First-principles data

- Sn3Ta3C4Ge2 (space group P3m1): DFT (LDA) heat of formation 0.56 eV/atom
- MnFeGa2F10 (space group C2/m), -1.5% biaxial strain in the (001) plane: DFT-PBE (remark: doubtful) elastic strain energy 2.209 meV atom⁻¹
- RuNiCl6 (ruthenium nickel chloride), isolated sheet, under an in-plane biaxial strain of -0.5%: RPBE electron affinity 5.73 eV
- TiHfO4 (titanium hafnium oxide) (space group Cmmm, #65), -0.8% (001) biaxial strain: GLLB-SC hole conductivity effective mass (directional harmonic mean) 2.370 m_e
- WMo3Se8 (tungsten molybdenum selenide) (space group Pmm2, #25), shear strain of +1.2% between the [100] and [010] directions: GFN1-xTB (tight binding) (remark: doubtful) average electron effective mass 1.11 m_e
- Ge2Ga2Te5 (space group P-3m1, #164), -2.4% (0001) biaxial strain: rVV10 mean atomic volume 27.9 Å³/atom
- GaTe (gallium telluride), isolated sheet: PBEsol+D3(BJ) electron affinity 3.57 eV
- V2PbP4O14 (space group P-1, #2): PBE+U mean atomic volume 13.1 Å³/atom [expt.: volume 12.33 Å³/atom (diffraction)]